Calculated properties

| Formula | Space group | Case | experiment | Theory | Remark | Theoretical Eg [eV] |
|---|---|---|---|---|---|---|
| zinc-blende Si0.5Ge0.5 | No. 216 | - | Si0.5Ge0.5 (alloy, amorphous): optical gap 1.45 eV (film, hydrogenated a-Si,Ge:H, about 50 at.% Ge, glow discharge, Tauc plot) | GLLB-SC | - | 0.95 |
| cubic germanium(IV) nitride | No. 220 | - | - | HSE06@PBE | - | 3.32 |
| WC-type TaC | P-6m2 | (11-20) surface, 6.0 Å film | - | DFT (PBEsol) | - | 0.00 |
| trigonal GeSi3C3Sn (11-20) | No. 156 | 6.7 Å film | - | DFT (PBEsol) | - | 0.00 |
| Mg2BiSbN4 | I-4m2 | - | - | revPBE | - | 0.00 |
| monoclinic HfNiGeSi | No. 11 | - | - | DFT (PBEsol) | - | 0.00 |
| alpha-tin(II) selenide | No. 62 | freestanding sheet, 1 layer | SnSe (alpha phase monolayer, staggered black-phosphorus type, Pnma): band gap 2.12 eV (monolayer, film, 4.2 K, scanning tunneling spectroscopy) | r2SCAN+rVV10 | - | 1.15 |
| Ge3Sn | R3m | (11-20) surface, 8.5 Å film, hydrogen-capped | - | DFT (PBE) | - | 0.67 |
| B2 ScCu (110) | - | 18.5 Å film | bulk ScCu (CsCl type, Pm-3m): band gap 0 eV (a metal, no gap) | optB86b-vdW | - | 0.00 |
| LiSbO3 | R-3 | (11-20) surface, 10.4 Å film | - | HSE06 hybrid DFT | - | 3.93 |
| Ge4Te3Se | - | sheet | - | HSE06 hybrid DFT | - | 1.33 |
| cadmium germanium nitride | - | thin (11-20)-oriented layer, about 8 Å thick (on the ordered crystal's own axes), with Pb for the outermost Cd | - | HSEsol | - | 1.43 |
| TaAl3 | - | (100) film, about 8 Å thick, with Ni for the outermost Al | - | DFT (PBEsol) | - | 0.00 |
| Cd2SnO4 | - | (010) film, about 10 Å thick | - | HSE06@PBE | - | 2.02 |
| monoclinic ordered Ge0.2Si0.8 | No. 12 | - | Ge0.2Si0.8 (alloy, amorphous): optical gap 1.62 eV (film, hydrogenated (a-Si1-xGex:H), glow discharge) | DFT (PBEsol) | - | 0.50 |
| PbF4 | I4/mmm | sheet, 3 layers | - | HSE06@PBE | - | 3.96 |
| trigonal Pb3C2Ge (11-20) | No. 156 | 4.0 Å film | - | r2SCAN meta-GGA | - | 0.63 |
| hexagonal boron monophosphide | No. 194 | freestanding sheet, 3 layers | bulk BP (F-43m): band gap 2.0 eV (300 K) | HSE06 hybrid DFT | - | 0.54 |
| ordered ScSb3Se0.5S0.5Te5 | - | freestanding sheet | - | DFT (PBEsol) | - | 0.66 |
| orthorhombic PdNi3 (100) | No. 59 | 6.2 Å film | - | DFT (PBEsol) | - | 0.00 |
| Ge2Sb2Se2Te3 | Cm | - | - | DFT (PBEsol) | doubtful | 0.22 |
| monoclinic gallia | - | - | band gap 4.9 eV (bulk) | PBE0@PBE | - | 4.74 |
| monoclinic Li2ScBiS4 (010) | No. 12 | 9.5 Å film | - | HSEsol | - | 1.81 |
| monoclinic ordered W0.5Mo0.5O3 | No. 6 | - | - | HSE06@PBE | - | 2.96 |
| PbHfS3 | Pnma | - | - | HSE06@PBE | - | 2.40 |
| trigonal CdPbSeTe (11-20) | No. 156 | 4.6 Å film | - | DFT (PBEsol) | - | 1.92 |
| Hf2ZrAl | Pmm2 | - | - | revTPSS | - | 0.00 |
| monoclinic VCrP2Se8 | No. 5 | freestanding sheet, 1 layer | - | DFT-LDA | - | 0.00 |
| tetragonal ordered KTa0.5Nb0.5O3 | No. 123 | - | KTa0.5Nb0.5O3 (alloy): band gap 3.6 eV | HSE06@PBE | - | 3.66 |
| trigonal Ga2CO | No. 156 | - | - | DFT (PBEsol) | - | 0.00 |
| monoclinic MnCo2ZnF8 | No. 6 | - | - | HSEsol | - | 4.19 |
| CaHgF2I2 | R-3m | (11-20) surface, 5.9 Å film | - | WC | - | 2.00 |